DFT results

| Compound | Symmetry | Method | Volume per atom [Å³/atom] | measured |
|---|---|---|---|---|
| ZnMnSiO5 | P-1 | r2SCAN+U | 10.3 | - |
| RbAcCr2O8 | P-3m1 | r²SCAN | 20.5 | - |
| Ba2Sr3In2 | C2/m | r²SCAN | 44.8 | - |
| NdDyCr2O8 | F222 | r2SCAN+U | 13.7 | - |
| Ni2PdPt5 | P1 | r²SCAN | 14.4 | - |
| Zn8GaAl2 | C2/m | r²SCAN | 15.0 | - |
| BaZnIn6 | P4/mmm | r²SCAN | 27.7 | - |
| TlBiCr2O8 | P-3 | r²SCAN | 17.1 | - |
| Y3Rh8Bi | R3m | r²SCAN | 17.6 | - |
| Rb2NaCeCl6 | Fm-3m | r2SCAN+U | 32.1 | - |
| ordered LiBa0.5Sr0.5H3 | Fm-3m | r²SCAN | 11.9 | - |
| Yb2CoFeO6 | C2/m | r2SCAN+U | 10.6 | - |
| La2Ni4CuGa3 | P-4m2 | r²SCAN | 17.1 | - |
| Co2Cr3O12 | Pbcn | r2SCAN+U | 14.3 | - |
| La6NSe3S2 | C2/m | r2SCAN+rVV10 | 25.4 | - |
| KYZnTe3 | Cmcm | r2SCAN+rVV10 | 32.4 | - |
| CaCo4Sn12 | Im-3 | r²SCAN | 22.8 | - |
| Nd2CuScS5 | Cmc21 | r²SCAN | 20.4 | - |
| Sr2AgZn4Al3 | P-4m2 | r²SCAN | 21.0 | - |
| Ba3Ag2Zn | P4/mmm | r²SCAN | 34.1 | - |
| KTlCdBr4 | P21/m | r2SCAN+rVV10 | 33.9 | - |
| LaPtAl | P-62m | r²SCAN | 21.9 | - |
| CaZn3Si2 | C2/m | r²SCAN | 17.8 | - |
| Sr2Ir5Ga4 | Fmmm | r²SCAN | 19.0 | - |
| Ba2V4Te3O18 | C2/c | r²SCAN | 15.3 | volume = 15.09 Å³/atom (293 K, diffraction) |
| CaTaNbO6 | P-31c | r²SCAN | 13.3 | - |
| MoO2Br2 (molybdenum dibromide dioxide) | Pmm2 | r2SCAN+rVV10 | 24.9 | - |
| Cu3Zn(OH)6Cl2 | R-3m | r2SCAN+U | 10.5 | volume = 10.51 Å³/atom (130 K, diffraction) |
| ScAlF6 | R-3 | r²SCAN | 13.0 | - |
| Cs2GeP4O13 | P-1 | r²SCAN | 15.4 | - |
| CaZrNi10 | Pmmm | r²SCAN | 12.9 | - |
| TlHgPuBr6 | P-31c | r2SCAN+U | 37.4 | - |